r2SCAN meta-GGA run on ZnSc₃InGa₄TiO₁₅ in #5 finished: density = 4.98 g/cm³, energy above competing phases = 25 meV/atom, cohesive energy = 5.68 eV/atom
HSE06 hybrid DFT run on LaIn₃S₆ in #11 finished: volume = 22.5 Å³ per atom
r2SCAN meta-GGA run on Ta₂NbW₂Re₄ in #139 finished: bulk modulus = 306 GPa
r2SCAN meta-GGA run on HfTaN₃ in #148 finished: energy of formation = -1.52 eV per atom
r2SCAN meta-GGA run on scheelite-type rubidium perrhenate finished: density = 4.94 g/cm³, energy above competing phases = -184 meV/atom [measured: density 4.99 g/cm³ (H0_4)]
r2SCAN meta-GGA run on Sc4As3Se in P-3m1 finished: net moment = 0.00 μB per atom
HSE06 hybrid DFT run on Cs₂TeS₂ in #36 finished: computed band gap = 2.10 eV
r2SCAN+rVV10 run on ordered Hf₀.₅Zr₀.₅Se₂ in #15 finished: energy of formation = -1.53 eV per atom
HSE06 hybrid DFT run on ScAlO3 in R3c finished: energy of formation = -3.39 eV per atom
scattering in proportion to the density of states in r2SCAN with spin-orbit coupling run on Mg₂CdSb₂ in #73, temperature: 300, doping: 20 finished: Seebeck coefficient with 10²⁰ electrons per cm³ at 300 K, with scattering in proportion to the density of states = 7 μV/K, Seebeck coefficient with 10²⁰ holes per cm³ at 300 K, with scattering in proportion to the density of states = 68 μV/K
r2SCAN meta-GGA run on LuScAl2O6 in Pmc21 finished: net moment = 0.00 μB per atom
DD-r2SCANH with spin-orbit coupling run on OsIrSiP7 in Pc finished: computed band gap = 1.37 eV
r2SCAN meta-GGA run on LiSiB in #62 finished: energy of formation = -0.09 eV per atom
r2SCAN+rVV10 run on sulvanite-type copper tantalum telluride, (100)-oriented surface finished: ionization potential = 4.54 eV
r2SCAN meta-GGA run on HfTiW2C4 in P-3m1, (01-12) surface finished: work function = 4.66 eV
HSE06 hybrid DFT run on nickel thiogallate (NiGa₂S₄) in #164 finished: computed band gap = 2.09 eV [measured: band gap 1.6 eV (0 K, indirect absorption edge against temperature)]
r2SCAN meta-GGA run on Cu₂AuO₄ in #12 (remark: the magnetic order is undecided) finished: largest atomic moment = 0.29 μB, magnetisation = 0.00 T, size of the spin polarisation at Fermi level = 0.00 %, lead of parallel spins over the best other order = -1.3 meV per magnetic atom
r2SCAN meta-GGA run on PbSO₃F₄ in #198 finished: bulk modulus = 18 GPa
r2SCAN+rVV10 run on Pb₉TiO₁₁ in #75 finished: energy of formation = -1.52 eV per atom
r2SCAN meta-GGA run on ZrMo₂N₄ in #60, neutral N vacancy (VN) finished: change of the net moment by a vacancy = 1 μB
r2SCAN+rVV10 run on La4GaTe3 in P2/c finished: energy of formation = -1.57 eV per atom
r2SCAN+rVV10 run on Hg2Zn2TeSe3 in C2 finished: computed band gap = 0.41 eV
r2SCAN meta-GGA run on GeIr₂O₆ in #136 finished: shear modulus = 122 GPa, Young's modulus = 321 GPa
r2SCAN meta-GGA run on C15 HfW2 in Fd-3m, (111) surface finished: work function = 3.08 eV